Simulation summary

We ran PET-MAD-S 1.6 (machine-learned potential) on In5GaN6 (space group Cm) and found that its formation energy from the elements is -0.19 eV atom⁻¹.
When zirconium germanate (space group P21/c) is calculated with GGA-PBE, the electron effective mass m* is 0.50 m_0.
When LiCl (space group P63mc) is calculated with r²SCAN, the calculated direct gap Eg,dir is 6.720 eV. In the lab, LiCl (rock salt, Fm-3m) shows a band gap of 9.4 eV (mostly low-temperature values).
When LaMnAl2 (space group P4/mmm) is calculated with MACE-MPA-0 (machine-learned potential), the B0 is 66 GPa.
We ran GGA-PBE on silver(I) carbonate (space group C2/m) and found that its electron effective mass m* is 0.55 m_0.
When Zn4TeSe3 (space group P-43m) is calculated with GGA-PBEsol, the elastic stiffness c44 is 37.28 GPa.
When Sc3B5N8 (space group P3m1) is calculated with r2SCAN+D3(BJ)-ATM+SOC (remark: doubtful: it includes the strain energy of another functional's geometry), the formation energy from the elements is -0.51 eV atom⁻¹.
We ran GGA-PBEsol on Ge13C3 (space group Cm) and found that its ⟨dNN⟩ (C site, 4-fold coordination) is 2.104 Å.
We ran PBE+U on CaB2MnO6 (space group R-3) and found that its magnetic moment is 0.30 μB per atom.
We ran GGA-PBEsol on WVO5 (space group I4mm) (remark: doubtful: it includes the strain energy of another functional's geometry) and found that its formation energy from the elements is -2.14 eV atom⁻¹.
We ran rev-vdW-DF2 on AlB3N2P2 (space group P3m1) and found that its electron effective mass m* is 0.34 m_0.
We ran revPBE+D3(BJ) on SnPbCsI5 (space group Fmmm) (-0.5% uniaxial strain along [010]) and found that its average volume per atom is 40.3 Å³/atom.
We ran r²SCAN on wurtzite indium(III) phosphide (space group P63mc) (+1% uniaxial strain along [0001]) and found that its average volume per atom is 25.9 Å³/atom. When unstrained InP (F-43m) is measured, the volume is 25.27 Å³/atom (diffraction).
When Sn3ZnSr2O9 (space group P4/mmm) (at 4.5 GPa) is calculated with GGA-PBEsol, the average volume per atom is 12.8 Å³/atom.
When K6IrCrF12 (space group R-3m) (at 2 GPa) is calculated with PET-OMat-S+D3(BJ) (machine-learned potential), the average volume per atom is 16.8 Å³/atom.
When Ga6Cr2Ti (space group C222) is calculated with GGA-PBE, the DOS within ~0.2 eV of EF is 0.851 states/eV per atom, the electron spin polarization in an energy window around EF is -38.42 % and the largest on-site spin moment is 2.764 Bohr magnetons.
When TaNBr (space group P-3m1) (+1.5% biaxial strain in the (0001) plane) is calculated with GGA-PBE, the calculated band gap is 0.00 eV.
We ran BLYP on hcp tin (at 3 GPa) and found that its lowest q = 0 optical phonon frequency ν_opt (minus sign if imaginary) is 25.34 cm^-1.
When In6SbBi5 (space group Pmm2) (+1% biaxial strain in the (001) plane) is calculated with GGA-PBE, the longest In–neighbour distance in the first coordination sphere is 3.932 Å and the strain component in the direction normal to (001) is -1.299 %.
We ran GGA-PBE on silicon nitride (space group I-43d) (on the lattice of Ge3N4) and found that its calculated band gap is 2.41 eV. Experimentally, unstrained Si3N4 (amorphous) has a band gap of 5.0 eV (approximate value).
We ran revTPSS on Nb2Si3C5 (space group R3m) and found that its DOS within ~0.2 eV of EF is 0.238 states/eV per atom.
When NiPdGeSi (space group Pm) is calculated with SevenNet-0 (machine-learned potential), the formation energy from the elements is -0.47 eV atom⁻¹.
When potassium lutetium sulfide (space group R-3m) is calculated with LDA, the electron effective mass m* is 0.46 m_0.
When ZnFe4B4Si (space group Cmmm) (spins alternating (001) planes) is calculated with GGA-PBEsol, the average volume per atom is 8.6 Å³/atom.